{"formula": "Cs2AgVS4", "sg": "Fddd, no. 70", "case": "on the r2SCAN+rVV10 structure", "xc": "G0W0@r2SCAN, plus r2SCAN's shift by spin-orbit coupling", "theoretical least direct gap [eV]": 3.04}
{"formula": "calcite (calcium carbonate)", "xc": "HSEsol", "theoretical least direct gap [eV]": 7.34}
{"formula": "spinel zinc thiochromite", "sg": "Fd-3m, no. 227", "xc": "B3LYP", "theoretical least direct gap [eV]": 2.17}
{"formula": "bismuthyl iodate (BiO(IO3))", "sg": "Pca2_1, no. 29", "xc": "revTPSS", "theoretical least direct gap [eV]": 2.66}
{"formula": "tetraboron carbide (B4C)", "sg": "Cm, no. 8", "case": "on the r2SCAN structure", "measured": "B4C (icosahedral, R-3m): band gap 2.0 eV", "xc": "mBJ", "theoretical least direct gap [eV]": 3.63}
{"formula": "Ca3Fe2Si3O12", "sg": "Ia-3d, no. 230", "xc": "rev-vdW-DF2", "theoretical least direct gap [eV]": 0.96}
{"formula": "cubic yttrium sesquioxide", "case": "on the r2SCAN structure", "measured": "band gap 5.5 eV", "xc": "G0W0@PBE", "theoretical least direct gap [eV]": 5.99}
{"formula": "barium manganese trioxide (BaMnO3)", "sg": "P6_3mc, no. 186", "xc": "optB86b-vdW", "theoretical least direct gap [eV]": 1.95}
{"formula": "Sm4GaSbS9", "sg": "Aea2, no. 41", "measured": "band gap 2.23 eV (orthorhombic)", "xc": "HSE06 hybrid DFT", "remark": "4f levels left out", "theoretical least direct gap [eV]": 3.13}
{"formula": "copper(I) tetrathiophosphate (Cu3PS4)", "sg": "Pmn2_1, no. 31", "case": "on the r2SCAN structure", "xc": "CAM-B3LYP", "theoretical least direct gap [eV]": 5.19}
{"formula": "SiS2-type beryllium dichloride", "xc": "HSE06 hybrid DFT", "theoretical least direct gap [eV]": 7.73}
{"formula": "cubic boron monoarsenide", "sg": "F-43m, no. 216", "case": "on the r2SCAN structure", "measured": "smallest direct gap 4.12 eV (298 K, ellipsometry)", "xc": "HSE06 hybrid DFT", "theoretical least direct gap [eV]": 4.11}
{"formula": "BT4 (BaTi4O9)", "sg": "Pmmn, no. 59", "xc": "r2SCAN0", "theoretical least direct gap [eV]": 5.85}
{"formula": "Dy4GaSbS9", "sg": "Aea2, no. 41", "case": "on the r2SCAN structure", "measured": "band gap 2.58 eV (orthorhombic)", "xc": "LC-ωPBE", "remark": "4f levels left out", "theoretical least direct gap [eV]": 7.97}
{"formula": "K3Ta2AsSe11", "sg": "Cc", "case": "on the r2SCAN+rVV10 structure", "xc": "an optimally tuned hybrid with spin-orbit coupling", "theoretical least direct gap [eV]": 2.31}
{"formula": "zinc-blende InAs", "sg": "F-43m", "case": "on the r2SCAN+rVV10 structure", "measured": "band gap 0.36 eV", "xc": "G0W0@r2SCAN", "theoretical least direct gap [eV]": 0.34}
{"formula": "BiSeI", "sg": "Pnma", "measured": "BiSeI (Pnma): smallest direct gap 1.39 eV (film, room-temperature photoluminescence peak)", "xc": "PBE0", "theoretical least direct gap [eV]": 2.93}
{"formula": "iodine(I) chloride (ICl)", "sg": "P2_1/c, no. 14", "xc": "r2SCAN0", "theoretical least direct gap [eV]": 3.94}
{"formula": "dilead trioxide (Pb2O3)", "sg": "P2_1/c, no. 14", "case": "on the r2SCAN structure", "xc": "r2SCANh", "theoretical least direct gap [eV]": 2.13}
{"formula": "KYbSiS4", "sg": "P2_1, no. 4", "case": "on the r2SCAN structure", "xc": "r2SCANh", "theoretical least direct gap [eV]": 1.15}
{"formula": "sulvanite-type copper niobium selenide", "measured": "smallest direct gap 2.45 eV (powder, optical absorption)", "xc": "r2SCAN0", "theoretical least direct gap [eV]": 3.64}
{"formula": "rock-salt PbSe", "sg": "Fm-3m", "measured": "smallest direct gap 0.29 eV (rocksalt, 300 K)", "xc": "HSE06+D3", "theoretical least direct gap [eV]": 0.57}
{"formula": "K2ZnSn2Se6", "sg": "P4/ncc, no. 130", "xc": "LAK", "theoretical least direct gap [eV]": 2.11}
{"formula": "Pb2V2O5(SeO3)2", "sg": "P-1", "xc": "MS2", "theoretical least direct gap [eV]": 2.68}